Computed values

copper gallium oxide (CuGaO2) [Cmcm, orthorhombic] / r2SCAN / effective mass of electrons: 0.48 m0
In3GaAs2Sb2 [C2/m], (100) surface, 20.1 Å film / PBEsol / ⟨dNN⟩: 2.771 Å / film thickness (nucleus to nucleus): 18.83 Å / min. internuclear distance: 2.694 Å
In5Sc3 [Cmmm, orthorhombic], gallium atom occupying an indium lattice site (GaIn) (site 3 of 3), 1/20 substitution / r2SCAN / average DOS within approximately ±0.4 eV of the Fermi level: 0.566 states/eV per atom
CuPt2, slab cut parallel to the (0001) plane, about 13 Å thick, with palladium in place of the outermost platinum / HSE12s / average DOS within approximately ±0.2 eV of the Fermi level: 0.558 states/eV per atom
BiCu3S4 [I-42m, tetragonal] / PBEsol / average DOS within approximately ±0.4 eV of the Fermi level: 0.578 states/eV per atom
wolframite-type magnesium molybdate [P2/c, monoclinic] / HSE06 / calculated width of the largest electronic gap close to EF: 4.091 eV / calculated energy gap between occupied and unoccupied states: 4.091 eV; vs experiment: MgMoO4 (C2/m): optical gap 4.97 eV (the energy at which the edge's Urbach tails converge, from 100 to 500 K, by optical absorption, on a single crystal)
Zn6Cu6Mg [P6/mmm, hexagonal], (10-11) surface, film 11.4 angstroms in thickness / BEEF-vdW / workfunction: 4.6 eV
ordered Mg0.5Zn0.5O [Pmc21, orthorhombic], (010) surface, film 16.8 angstroms in thickness / PET-OMat-S+D3(BJ) (machine-learned potential) / γ_surf: 1.5 J m⁻²
CoRu3 [P63/mmc, hexagonal], (0001) surface, film 8.3 angstroms in thickness / r2SCAN / average DOS within approximately ±0.2 eV of the Fermi level: 1.093 states/eV per atom
RhScLaSi2 [I-4m2, tetragonal], neutral rhodium vacancy (VRh), 25 atoms/cell / HSE03 / average DOS within approximately ±0.4 eV of the Fermi level: 0.350 states/eV per atom
IrRh3 [I4/mmm], Ru substituting for Rh (site 1 of 2), 1 in 24 / r2SCAN / average DOS within approximately ±0.4 eV of the Fermi level: 1.150 states/eV per atom
nickel orthosilicate spinel, carbon atom occupying a nickel lattice site (CNi), 1/16 substitution / PBEsol / cell spin magnetic moment: 30 Bohr magnetons / maximum spin magnetic moment on a single atom: 1.590 Bohr magnetons